{"compound": "Sb5Te4", "space_group": "P-3m1", "method": "r2SCAN+D4", "volume per atom [Å^3/atom]": 31.3}
{"compound": "In4Ge4O13F", "space_group": "Imm2", "system": "ISPIN = 1", "method": "r²SCAN", "volume per atom [Å^3/atom]": 10.9}
{"compound": "Fe2RuS6", "space_group": "P-3", "method": "r2SCAN+rVV10", "volume per atom [Å^3/atom]": 13.7}
{"compound": "BaCu2GeSe4", "space_group": "P3_121", "method": "r2SCAN+rVV10", "volume per atom [Å^3/atom]": 24.6}
{"compound": "silicon nitride", "space_group": "P6_3/m", "experiment": "Si3N4 (P63): volume = 10.36 Å³/atom (diffraction)", "method": "r²SCAN", "volume per atom [Å^3/atom]": 10.8}
{"compound": "Li6Mg2Ta5Sb5O30", "space_group": "P1", "method": "r²SCAN", "volume per atom [Å^3/atom]": 10.9}
{"compound": "Cu2BC4NI2", "space_group": "C2", "method": "r2SCAN+rVV10", "volume per atom [Å^3/atom]": 16.8}
{"compound": "TaVO4", "space_group": "I4_1md", "method": "r2SCAN+U", "volume per atom [Å^3/atom]": 11.1}
{"compound": "N-Nb2O5", "space_group": "C2/m", "experiment": "Nb2O5 (C2/c): volume = 11.91 Å³/atom (diffraction)", "method": "HSE", "volume per atom [Å^3/atom]": 14.0}
{"compound": "sodium cuprate(III)", "space_group": "Pnma", "experiment": "NaCuO2 (C2/m): volume = 11.44 Å³/atom (diffraction)", "method": "r2SCAN+U", "volume per atom [Å^3/atom]": 11.2}
{"compound": "Mo4Ga3Al17", "space_group": "P321", "method": "r²SCAN", "volume per atom [Å^3/atom]": 15.2}
{"compound": "VIrGe", "space_group": "F-43m", "method": "r²SCAN", "volume per atom [Å^3/atom]": 16.3}
{"compound": "palladium dioxide", "space_group": "Pnnm", "method": "r²SCAN", "volume per atom [Å^3/atom]": 10.4}
{"compound": "CsInSb2As2", "space_group": "C222_1", "method": "r2SCAN+rVV10", "volume per atom [Å^3/atom]": 35.7}
{"compound": "Li2Ba3Zr(PO4)4", "space_group": "P-1", "method": "r²SCAN", "volume per atom [Å^3/atom]": 14.6}
{"compound": "Sc8O5N", "space_group": "Pmmm", "method": "r²SCAN", "volume per atom [Å^3/atom]": 12.9}
{"compound": "SrSi(BO3)2", "space_group": "R-3", "method": "r²SCAN", "volume per atom [Å^3/atom]": 10.2}
{"compound": "aluminum antimonide", "space_group": "P4_2/mnm", "experiment": "AlSb (F-43m): volume = 28.86 Å³/atom (diffraction)", "method": "r2SCAN+rVV10", "volume per atom [Å^3/atom]": 30.7}
{"compound": "GaAlB2O6", "space_group": "P2_1/c", "method": "r²SCAN", "volume per atom [Å^3/atom]": 8.1}
{"compound": "CrSnRuO6", "space_group": "P4_2nm", "method": "r2SCAN+U", "volume per atom [Å^3/atom]": 10.9}
{"compound": "Si7P9H3", "space_group": "P3", "method": "r²SCAN", "volume per atom [Å^3/atom]": 22.9}
{"compound": "WMoO6", "space_group": "R3", "method": "r²SCAN", "volume per atom [Å^3/atom]": 13.5}
{"compound": "PrPaNi2In", "space_group": "Cmmm", "method": "r²SCAN", "volume per atom [Å^3/atom]": 20.7}
{"compound": "B22P3S4", "space_group": "R-3m", "method": "r²SCAN", "volume per atom [Å^3/atom]": 10.4}
{"compound": "CrAl4", "space_group": "Im-3m", "method": "r²SCAN", "volume per atom [Å^3/atom]": 18.2}
{"compound": "Mg4Nb2O9", "space_group": "P-3c1", "experiment": "volume = 10.79 Å³/atom (diffraction)", "method": "HSE", "volume per atom [Å^3/atom]": 10.7}
{"compound": "ZrSn7O16", "space_group": "P2/m", "method": "HSE", "volume per atom [Å^3/atom]": 12.1}
{"compound": "PuWO6", "space_group": "R-3", "method": "r2SCAN+U", "volume per atom [Å^3/atom]": 14.4}
{"compound": "Ti4Cu2O", "space_group": "Fd-3m", "experiment": "volume = 13.35 Å³/atom (diffraction)", "method": "r²SCAN", "volume per atom [Å^3/atom]": 13.2}
{"compound": "CsMg6Al5Te14", "space_group": "P1", "method": "r²SCAN", "volume per atom [Å^3/atom]": 34.4}
{"compound": "TiSn7O16", "space_group": "Immm", "method": "r²SCAN", "volume per atom [Å^3/atom]": 11.9}
{"compound": "tungsten(VI) oxide", "space_group": "P2_1/c", "experiment": "WO3 (P4/nmm): volume = 13.83 Å³/atom (diffraction)", "method": "HSEsol", "volume per atom [Å^3/atom]": 13.7}